Calculated properties

At the HSE level, Cd2SeTe in P3m1, No. 156 shows a computed energy band gap of 0.99 eV.
At the HSE level, In2SSe in Cm, No. 8 shows a computed energy band gap of 1.31 eV.
According to r²SCAN, a CrN4Ti3(010) slab in C2/m, No. 12 (5.9 Å film) has a computed energy band gap of 0.00 eV.
According to LDA, a 2D slab of Ni2SeTe in P4mm, No. 99 (1 layer) has a computed energy band gap of 0.00 eV.
At the HSE level, Mg3O4Zn in Pmmm, No. 47 shows a computed energy band gap of 4.85 eV.
According to PBE+D3(BJ), Cd3HgSSe3 in Pm, No. 6 (remark: doubtful: the gap is so narrow that the bands may be crossed or inverted) has a computed energy band gap of 0.13 eV.
At the GGA-PBE level, Cd3AlGaSnO8 in Cm shows a computed energy band gap of 0.64 eV.
According to HSE03, BaNaP in P-62m, No. 189 has a computed energy band gap of 1.31 eV.
At the GGA-PBE level, the (001) surface of GeSiO4 in C2 (19.0 Å film) shows a computed energy band gap of 3.17 eV.
At the r²SCAN level, a Ruddlesden-Popper MnO4Sr2(001) slab (18.8 Å film) (remark: not the ground state; doubtful: so small a gap may close between the k-points) shows a computed energy band gap of 0.08 eV.
According to HSE, a HfO4Zr(010) slab in P21/m, No. 11 (5.4 Å film) (remark: doubtful: the cell's symmetry or starting geometry may have kept it from a lower structure) has a computed energy band gap of 4.36 eV.
According to PBE0@PBE, ZnTe in F-43m has a computed energy band gap of 2.66 eV. In experiments on it, the band gap is 2.26 eV (cubic, 300 K).
According to LDA, a thin (110)-oriented layer of AgInNaY (about 8 Å thick, with Cd for the outermost In) has a computed energy band gap of 0.00 eV.
According to LDA, a 2D slab of 2H-S2W in P63/mmc, No. 194 (2 layers) has a computed energy band gap of 1.35 eV. In the lab, S2W (P63/mmc) shows a band gap of 2.73 eV (monolayer, two-photon absorption).
At the GGA-PBEsol level, cubic AlAs shows a computed energy band gap of 1.33 eV. When it is measured, the band gap is 2.16 eV (cubic, indirect).
According to GGA-PBEsol, Fe3Ni in Fm-3m has a computed energy band gap of 0.00 eV.
At the PW91 level, HgZnTe2 in R3m (remark: doubtful: the gap is so narrow that the bands may be crossed or inverted) shows a computed energy band gap of 0.06 eV.
At the GGA-PBE level, Li6Nb2O6Ta in P-31m, No. 162 shows a computed energy band gap of 0.00 eV.
According to HSE06@PBE, an AsGaInP(11-20) slab in P3m1, No. 156 (6.2 Å film) has a computed energy band gap of 1.65 eV.
According to HSE06@PBE, a sheet of GaS in P-6m2 (2 layers) has a computed energy band gap of 2.82 eV. In experiments on GaS (2H hexagonal, P63/mmc), the band gap is 2.7 eV (few layers, 5 layers, spectroscopic imaging ellipsometry).
At the r2SCAN+rVV10 level, a WZ AsIn(10-10) slab (14.9 Å film) shows a computed energy band gap of 0.69 eV. Experimentally, AsIn (wurtzite, P63mc) has a band gap of 0.48 eV (nanostructure, 10 K, polarized photocurrent spectroscopy).
According to HSEsol, a HfO4Ti(010) slab in P21/m, No. 11 (7.7 Å film) has a computed energy band gap of 5.44 eV. Measurements on HfO4Ti (orthorhombic, Pbcn) find an optical gap of 3.42 eV (film, as deposited, indirect allowed transition, XPS Hf:Ti 0.48:0.52, optical absorption).
At the GGA-PBEsol level, Br11ClCs4Pb4 in Pm, No. 6 shows a computed energy band gap of 2.75 eV.
At the GGA-PBE level, a CoCu(11-20) slab in P-6m2, No. 187 (12.3 Å film) shows a computed energy band gap of 0.00 eV.